Simulation summary

Within DFT-r2SCAN, the (101) surface of Li4RhH5 (I4/m) is found to have a work function of 2.2 eV.
CsTbTeI2 (101) (Pnma, no. 62) (against: Si) was studied in HSE06, as a correction to r2SCAN+rVV10 (remark: 4f levels left out), where its ionisation energy by HSE06 equals 5.62 eV and its electron affinity by HSE06 equals 2.85 eV.
Li5Y5Al4Si2P4N20 (I-4, no. 82) was studied in PBEsol ΔSCF, scaled to measurement, where its estimated energy of Ce³⁺'s lowest 4f-5d absorption equals 2.52 eV.
Within DFT-r2SCAN, Ba2GeN2 (001) (P4_2/mbc, no. 135) is found to have an ionization energy of 2.2 eV.
vanadium(II) sulfide (P1, no. 1) was studied in DFT-HSE06, where its calculated band gap equals 1.1 eV.
Within DFT-r2SCAN, Hf2BTe (P63/mmc) is found to have a bulk modulus of 129 GPa.
Within DFT-r2SCAN, Al32AsP31 (Pm, no. 6) is found to have a density of 2.38 g/cm³, an energy above competing phases of 37 meV/atom and a cohesive energy of 4.19 eV/atom.
A dilute Cu solute in Ti3WC4 (Cmmm) was studied in DFT-r2SCAN, where its heat of solution of Cu equals 2.52 eV, its heat of solution of Cu at saturation equals 2.52 eV, its change of volume by one atom of Cu equals 8.9 Å³ and its excess of the heat at saturation over that from the element equals 0.00 eV.